First-principles data

| Formula | Space group | System | Functional | Atomic volume [Å3/atom] | experimental value |
|---|---|---|---|---|---|
| B2 ZnTi | Pm3̄m | - | DFT-PBE | 15.6 | - |
| Ge₂ZrTiO₆ | I4mm | - | DFT-r2SCAN | 13.5 | - |
| wurtzite boron nitride | - | +3% (0001) biaxial strain | non-SCC DFTB (tight binding) | 6.7 | unstrained BN (F-43m): volume 5.91 Å³/atom (diffraction) |
| Al₂Ni₅Pt | R3̄m | at a pressure of 6 GPa | DFT-PBEsol | 11.4 | - |
| Li3NO4 | Pnma | - | DFT-PBE | 9.1 | - |
| In₂Zr₃Sr₃N₂ | P4̄m2 | -1.2% (001) biaxial strain | DFT-PBEsol | 21.4 | - |
| TaTi | Cmmm | - | rSCAN | 17.5 | - |
| Sn₃S₂Se | P3̄m1 | uniaxially strained by +1% along [112̄0] | DFT-r2SCAN | 25.4 | - |
| HfTi₂MnO₆ | R3 | - | PET-OMat-S (machine-learned potential) | 11.5 | - |
| SiC | Cm | - | DFT-PBE | 10.8 | SiC (R3m): volume 10.33 Å³/atom (diffraction) |
| Cd₄Sn₂Se₃Te₃ | Cm | - | MACE-MPA-0 (machine-learned potential) | 28.0 | - |
| Nb₂Zr₂HfN₅ | Cm | uniaxially strained by -3% along [010] | PET-MAD-S 1.6 (machine-learned potential) | 11.5 | - |
| hafnium silicate | P2 | - | PET-OMat-S (machine-learned potential) | 17.1 | HfSiO4 (I41/amd): volume 10.73 Å³/atom (diffraction) |
| Ti₃WS₃Se₅ | Pm | +0.75% (001) biaxial strain | PBE+D3(BJ) | 19.9 | - |
| GaAl₂P₂As | Cm | - | AM05 | 21.5 | - |
| Al₂Ga₄SbPAs₄ | C2 | +1% (001) biaxial strain | DFT-PBEsol | 23.5 | - |
| Ni₃GeSi₂ | P2₁/m | +2% (001) biaxial strain | DFT-PBEsol | 12.0 | - |
| Mo₂W₂BP | P2₁ | uniaxially strained by +0.5% along [100] | DFT-r2SCAN | 14.1 | - |
| rock-salt lead telluride | - | - | DFT-r2SCAN | 34.9 | volume 33.90 Å³/atom (diffraction) |
| ScYN₂ | Cm | - | DFT (LDA) | 12.4 | - |
| InPd | P3m1 | - | MACE-MPA-0 (machine-learned potential) | 20.0 | - |
| AlBN₂ | P3̄m1 | at a pressure of 6 GPa | PET-OMAD-S+D3(BJ) (machine-learned potential) | 10.5 | - |
| AgMgNa₄ | I422 | - | DFT-PBEsol | 28.9 | - |
| Te | Pm-3m | - | DFT (LDA) | 30.9 | Te (P3121): volume 34.00 Å³/atom (diffraction) |